Simulation summary

## Al5P2AsSb2 in R3m, on the lattice of Ga5P2AsSb2
DFT-PBEsol results
remark: without LO-TO splitting
maximum zone-center phonon frequency (no LO-TO splitting): 440 cm⁻¹

## Sn2Se3 in P-3m1
rVV10 results
remark: without LO-TO splitting
maximum zone-center phonon frequency (no LO-TO splitting): 187 cm⁻¹

## Cl6CsInTl2 in R3, no. 146
DFT-r2SCAN results
remark: without LO-TO splitting
maximum zone-center phonon frequency (no LO-TO splitting): 265 cm⁻¹

## Li2GeSe3 in Cc
DFT-r2SCAN results
remark: without LO-TO splitting
maximum zone-center phonon frequency (no LO-TO splitting): 379 cm⁻¹

## B27-BTi
DFT-r2SCAN results
remark: without LO-TO splitting
maximum zone-center phonon frequency (no LO-TO splitting): 776 cm⁻¹

## hcp Al, +1.6% uniaxial strain along [0001], other dimensions held
DFT (LDA) results
remark: without LO-TO splitting
maximum zone-center phonon frequency (no LO-TO splitting): 300 cm⁻¹

## AlFeGe in P4/nmm, no. 129
DFT-HSE06 results
remark: without LO-TO splitting
maximum zone-center phonon frequency (no LO-TO splitting): 380 cm⁻¹

## CdS2Sn in P63mc, no. 186
DFT (LDA) results
remark: without LO-TO splitting
maximum zone-center phonon frequency (no LO-TO splitting): 344 cm⁻¹

## AgAlTi2 in P4/mmm, no. 123
AM05 results
remark: without LO-TO splitting
maximum zone-center phonon frequency (no LO-TO splitting): 323 cm⁻¹

## ordered Si0.5Ge0.5 in Fmmm, no. 69, at 1 GPa
DFT-PBEsol results
remark: without LO-TO splitting
maximum zone-center phonon frequency (no LO-TO splitting): 491 cm⁻¹
measured: Si0.5Ge0.5 (diamond-type random alloy, Fd-3m): highest zone-centre phonon 490 cm⁻¹ (film, 300 K, Raman scattering)

## HfN2STi in I4mm, no. 107, +0.5% biaxial strain in the (001) plane
PET-OMAD-S (machine-learned potential) results
remark: without LO-TO splitting
maximum zone-center phonon frequency (no LO-TO splitting): 654 cm⁻¹

## Ti6AuTe2 in P-62m
PET-OMAD-S (machine-learned potential) results
remark: without LO-TO splitting
maximum zone-center phonon frequency (no LO-TO splitting): 291 cm⁻¹

## Cl4H2LiRb in I422, no. 97
DFT-r2SCAN results
remark: without LO-TO splitting
maximum zone-center phonon frequency (no LO-TO splitting): 878 cm⁻¹

## BaSrIn4S4Se4 in C222, at 4 GPa
DFT-PBEsol results
remark: without LO-TO splitting
maximum zone-center phonon frequency (no LO-TO splitting): 356 cm⁻¹

## GeSc2Te4 in R-3m, no. 166, +1.5% biaxial strain in the (0001) plane
r2SCAN+rVV10 results
remark: without LO-TO splitting
maximum zone-center phonon frequency (no LO-TO splitting): 241 cm⁻¹

## AlCd4InSi2Sr2 in C2, no. 5
DFT-PBEsol results
remark: without LO-TO splitting
maximum zone-center phonon frequency (no LO-TO splitting): 319 cm⁻¹